Simulation summary

A sheet of Sn2S3Se [Cm] (2 layers) was studied in HSE06@PBE, where its calculated Eg equals 1.73 eV.
In the lab, bulk Ni (Fm-3m) shows a band gap of 0 eV (a metal, no gap). The (0001) facet of hcp Ni (10.2 Å thick) was studied in DFT-PBEsol, where its calculated Eg equals 0.00 eV.
Measurements on SiO2 (P3221) find a band gap of 9.0 eV (quartz, approximate). low quartz (SiO2) was studied in DFT (LDA), where its calculated Eg equals 5.65 eV.
Within hybrid DFT (HSE06), K3NaTe2O6 [#147] is found to have a calculated Eg of 4.81 eV.
The (11-20) surface of ScZnInO4 [R3m] (8.5 Å film) was studied in DFT-PBEsol, where its calculated Eg equals 1.89 eV.
Within DFT-PBEsol, the (010) facet of HfPdSi [#62] (5.8 Å thick) is found to have a calculated Eg of 0.00 eV.
Within hybrid DFT (HSE06), ordered Sn0.5Si0.5C [#187] is found to have a calculated Eg of 1.22 eV.
LiBS2 [#122] was studied in HSE03, where its calculated Eg equals 3.22 eV.
Within HSEsol, the (11-20) facet of Y2GaInN4 [#166] (6.7 Å thick) is found to have a calculated Eg of 1.58 eV.
Within hybrid DFT (HSE06), Y9Sc2InN12 [#12] is found to have a calculated Eg of 1.47 eV.
When bulk MgTe (β, wurtzite, P63mc) is measured, the band gap is 3.49 eV (direct). Within HSE06@PBE, the (10-10) facet of wurtzite MgTe [#186] (4.0 Å thick) is found to have a calculated Eg of 3.60 eV.
Within B3LYP, ordered W0.5Mo0.5O3 [#103] is found to have a calculated Eg of 2.28 eV.
In experiments on bulk PtSn (B8_1, P63/mmc), the band gap is 0 eV (a metal, no gap). The (10-10) facet of hexagonal PtSn (7.1 Å thick) was studied in optB88-vdW, where its calculated Eg equals 0.00 eV.
The (100) facet of BaCdPF [#129] (13.1 Å thick) was studied in DFT (r2SCAN), where its calculated Eg equals 1.43 eV.
When Bi2Se3 (tetradymite-type layered, R-3m) is measured, the optical gap is 0.82 eV (few layers, film, 2 layers, optical absorption). Within hybrid DFT (HSE06), a 2D sheet of paraguanajuatite (Bi2Se3) (1-layer slab) is found to have a calculated Eg of 1.51 eV.
Experimentally, bulk CuGaTe2 (chalcopyrite, I-42d) has a band gap of 1.23 eV. The (110) facet of chalcopyrite CuGaTe2 (8.6 Å thick) was studied in DFT-PBEsol, where its calculated Eg equals 0.89 eV.
In the lab, bulk ZrO2 (tetragonal, P42/nmc) shows a band gap of 5.8 eV. Within BLYP, the (100) facet of tetragonal ZrO2 (7.2 Å thick) is found to have a calculated Eg of 3.53 eV.
PbAs2O6 [P-31m] was studied in HSE06@PBE, where its calculated Eg equals 3.40 eV.
A sheet of In2SeS [P63mc] (2 layers) was studied in optB88-vdW, where its calculated Eg equals 1.13 eV.
Within PW91, Ru2RhCoAl4 [#65] is found to have a calculated Eg of 0.00 eV.
When RbCl (Fm-3m) is measured, the band gap is 8.2 eV (rocksalt, 80 K, direct, Γ15(3/2)-Γ1 interband threshold, optical absorption). rock-salt RbCl was studied in DFT (LDA), where its calculated Eg equals 4.85 eV.
Cd3ZnTe3Se [#160] was studied in HSE06@PBE, where its calculated Eg equals 1.24 eV.
ordered CuBr0.5Cl0.5 [#8] was studied in GFN1-xTB (tight binding), where its calculated Eg equals 1.98 eV.
The (010) surface of Ta2W2Mo [Fmm2] (4.6 Å film) was studied in DFT-PBEsol, where its calculated Eg equals 0.00 eV.